{"compound": "ordered Mg0.5Zn0.5Se", "space_group": "P3m1, No. 156", "system": "at T = 300 K", "method": "r2SCAN+rVV10", "κL along a [W m-1 K-1]": 14, "lattice thermal conductivity along the b axis [W m-1 K-1]": 14, "c-axis phonon thermal conductivity kph [W m-1 K-1]": 12}
{"compound": "ZnIn2SnP4", "space_group": "I-42m, No. 121", "system": "at T = 600 K", "method": "DFT (r2SCAN)", "phonon thermal conductivity [W m-1 K-1]": 16, "lattice thermal conductivity κl in the absence of isotopic disorder [W m-1 K-1]": 16, "lattice thermal conductivity including grain-boundary scattering (100 nm grains) [W m-1 K-1]": 6.3, "phonon thermal diffusivity Dph [mm²/s]": 9.3, "constant-volume heat capacity [MJ/(m³ K)]": 1.67, "heat-capacity-weighted anharmonic phonon linewidth as a percentage of frequency": 0.93}
{"compound": "LaY3V4O16", "space_group": "C222, No. 21", "system": "at T = 300 K", "method": "DFT (r2SCAN)", "phonon thermal conductivity [W m-1 K-1]": 5.8, "lattice thermal conductivity κl in the absence of isotopic disorder [W m-1 K-1]": 5.8, "lattice thermal conductivity including grain-boundary scattering (100 nm grains) [W m-1 K-1]": 4.3, "phonon thermal diffusivity Dph [mm²/s]": 2.6, "constant-volume heat capacity [MJ/(m³ K)]": 2.24, "heat-capacity-weighted anharmonic phonon linewidth as a percentage of frequency": 2.3}
{"compound": "ordered Sr0.2Ca0.8O", "space_group": "C2/m, No. 12", "system": "at T = 600 K", "method": "DFT (r2SCAN)", "κL along a [W m-1 K-1]": 3.8, "lattice thermal conductivity along the b axis [W m-1 K-1]": 4.6, "c-axis phonon thermal conductivity kph [W m-1 K-1]": 3.4}
{"compound": "SmOBr", "space_group": "P4/nmm", "system": "at 600 K", "method": "r2SCAN+rVV10", "phonon thermal conductivity [W m-1 K-1]": 3.2, "lattice thermal conductivity κl in the absence of isotopic disorder [W m-1 K-1]": 3.2, "lattice thermal conductivity including grain-boundary scattering (100 nm grains) [W m-1 K-1]": 2.8, "phonon thermal diffusivity Dph [mm²/s]": 1.6, "constant-volume heat capacity [MJ/(m³ K)]": 1.95, "heat-capacity-weighted anharmonic phonon linewidth as a percentage of frequency": 3.3}
{"compound": "UTiNb2O10", "space_group": "Fddd", "system": "at 300 K", "method": "DFT (r2SCAN)", "phonon thermal conductivity [W m-1 K-1]": 2.7, "lattice thermal conductivity κl in the absence of isotopic disorder [W m-1 K-1]": 2.7, "lattice thermal conductivity including grain-boundary scattering (100 nm grains) [W m-1 K-1]": 2.4, "phonon thermal diffusivity Dph [mm²/s]": 1.2, "constant-volume heat capacity [MJ/(m³ K)]": 2.31, "heat-capacity-weighted anharmonic phonon linewidth as a percentage of frequency": 4.3}
{"compound": "CuAlP2Se6", "space_group": "R3, No. 146", "system": "at T = 300 K", "method": "r2SCAN+rVV10", "κL along a [W m-1 K-1]": 2.6, "lattice thermal conductivity along the b axis [W m-1 K-1]": 2.6, "c-axis phonon thermal conductivity kph [W m-1 K-1]": 0.66}
{"compound": "scheelite-type yttrium orthovanadate", "system": "at T = 300 K", "lab value": "YVO4 (I41/amd): thermal conductivity 8.9 W/(m K) (in the basal plane, 295 K, quasi-one-dimensional flash method), thermal conductivity 9.5 W/(m K) (single crystal, along c, undoped, approximate literature average)", "method": "DFT (r2SCAN)", "κL along a [W m-1 K-1]": 8.0, "lattice thermal conductivity along the b axis [W m-1 K-1]": 8.0, "c-axis phonon thermal conductivity kph [W m-1 K-1]": 6.4}
{"compound": "alpha-Co2P2O7", "space_group": "P21/c", "system": "at 600 K", "method": "r2SCAN+U", "κL along a [W m-1 K-1]": 2.4, "lattice thermal conductivity along the b axis [W m-1 K-1]": 2.1, "c-axis phonon thermal conductivity kph [W m-1 K-1]": 2.3}
{"compound": "MgMnVF6", "space_group": "P42nm, No. 102", "system": "at T = 300 K", "method": "r2SCAN+U", "phonon thermal conductivity [W m-1 K-1]": 7.9, "lattice thermal conductivity κl in the absence of isotopic disorder [W m-1 K-1]": 7.9, "lattice thermal conductivity including grain-boundary scattering (100 nm grains) [W m-1 K-1]": 5.9, "phonon thermal diffusivity Dph [mm²/s]": 2.7, "constant-volume heat capacity [MJ/(m³ K)]": 2.87, "heat-capacity-weighted anharmonic phonon linewidth as a percentage of frequency": 1.8}
{"compound": "SrAg(SO4)2", "space_group": "P-1", "system": "at 300 K", "method": "DFT (r2SCAN)", "κL along a [W m-1 K-1]": 1.9, "lattice thermal conductivity along the b axis [W m-1 K-1]": 1.4, "c-axis phonon thermal conductivity kph [W m-1 K-1]": 1.3}
{"compound": "MnAlSi", "space_group": "Pnma, No. 62", "system": "at T = 600 K", "method": "DFT (r2SCAN)", "phonon thermal conductivity [W m-1 K-1]": 11, "lattice thermal conductivity κl in the absence of isotopic disorder [W m-1 K-1]": 11, "lattice thermal conductivity including grain-boundary scattering (100 nm grains) [W m-1 K-1]": 8.9, "phonon thermal diffusivity Dph [mm²/s]": 3.2, "constant-volume heat capacity [MJ/(m³ K)]": 3.32, "heat-capacity-weighted anharmonic phonon linewidth as a percentage of frequency": 1.3}